DFT results

titanium tritelluride (P2₁/m), +3% strain applied along the [100] axis; r2SCAN+D3(BJ); volume: 27.7 Å³ per atom
C₄Cl₃CoO₄Pb (R3); HSE06+D3; volume: 21.4 Å³ per atom
titanium magnesium sulfide Ti₆MgS₂ (P6̄2m); PET-OMat-S (machine-learned potential); volume: 15.8 Å³ per atom
C₁₈H₁₂AgS₁₂ (P1̄); HSE06+D3(BJ); volume: 12.5 Å³ per atom
CuLi₂PS₄ (I4̄2m); SOGGA11; volume: 17.9 Å³ per atom
Hg-Sn-Bi compound HgSnBi₂ (Fm3̄m), at p = 1.5 GPa; hybrid DFT (HSE06); volume: 27.6 Å³ per atom
KTaO3 (Pm-3m); hybrid DFT (HSE06); volume: 12.7 Å³ per atom [measured: volume = 12.69 Å³/atom (298 K, diffraction)]
Ag₃NbSeTe₃ (R3m); DFT (r2SCAN); volume: 32.1 Å³ per atom
Al₃In₄N₆Sb (R3m); DFT-PBEsol; volume: 15.3 Å³ per atom
hafnium titanium iron antimonide HfTiFe₃Sb₂ (Cm), Cm ordering; DFT (r2SCAN); volume: 15.4 Å³ per atom
cadmium oxide (Fm3̄m), -1% (001) biaxial strain; PET-MAD-S 1.6 (machine-learned potential); volume: 12.9 Å³ per atom [measured: unstrained CdO (Fm-3m): volume = 12.95 Å³/atom (diffraction)]
C₃H₉IPb (P2₁/m); r2SCAN+D3(BJ); volume: 12.9 Å³ per atom
tungsten digermanide (I4/mmm), +1.2% (001) biaxial strain; optB88-vdW; volume: 16.2 Å³ per atom
francium copper chloride Fr₂CuCl₅ (P4/mmm), -0.75% (001) biaxial strain; DFT (r2SCAN); volume: 34.0 Å³ per atom
W-Co-Rh compound WCo₄Rh₄ (Cm), +2% (100) biaxial strain; DFT-PBEsol; volume: 12.7 Å³ per atom
La-Au-Li compound LaAu₂Li₂ (I4/mmm), -1.6% (001) biaxial strain; CHGNet 0.3.0 (machine-learned potential); volume: 20.9 Å³ per atom
Mo-W compound MoW₆ (C2/m), at p = 12 GPa; GFN1-xTB (tight binding); volume: 16.5 Å³ per atom
ruthenium bismuth bromide RuBi₄Br₂ (I4/m), +2% (110) biaxial strain; r2SCAN+D3(BJ) (remark: doubtful: the cells may differ in a second way, such as a distortion that only some of them made, so their differences needn't come from the stated change); volume: 32.0 Å³ per atom
Er-Co-Zn compound Er₃Co₂Zn (P4/mmm); PET-OMat-S (machine-learned potential); volume: 19.4 Å³ per atom
RhNiZnGa (F-43m), +3.6% biaxial strain in the (110) plane; DFT-PBEsol; volume: 13.0 Å³ per atom
MgScIr4 (F-43m), +0.5% uniaxial strain along [111]; DFT-PBEsol; volume: 16.3 Å³ per atom
Mo-Fe-Ir compound MoFeIr₂ (Pmmm); TM (remark: not the ground state); volume: 13.8 Å³ per atom
Mn-Ni-Al compound MnNi₂Al₅ (I4/mmm); MACE-MPA-0 (machine-learned potential); volume: 13.3 Å³ per atom
Ta5Fe4Cu (P4/mmm); DFT-PBEsol; volume: 14.0 Å³ per atom
vanadium titanium arsenide VTiAs₂ (Pmc2₁); DFT-PBEsol; volume: 15.8 Å³ per atom
GeS₂Sc₂Te₂ (Imm2); DFT (r2SCAN); volume: 25.2 Å³ per atom
ordered BeGeP₁.₅As₀.₅ (C2); DFT (r2SCAN); volume: 18.0 Å³ per atom
Bi3SbS2Te4 (R3m), -1.2% biaxial strain in the (0001) plane; r2SCAN+D3(BJ); volume: 30.8 Å³ per atom
hafnium tin oxide HfSn₃O₈ (C222); DFT (r2SCAN); volume: 13.7 Å³ per atom
Hf2Zr3Se4Te6 (Cm), -4.5% uniaxial strain along [100]; rev-vdW-DF2; volume: 27.6 Å³ per atom
Hf-Ag-Au-Cu compound Hf₄Ag₃AuCu₁₆ (P4̄3m), at p = 3 GPa; DFT-PBEsol; volume: 13.2 Å³ per atom
Ni-Cu-Sn compound Ni₂CuSn₄ (R3̄m); MACE-MPA-0 (machine-learned potential); volume: 19.4 Å³ per atom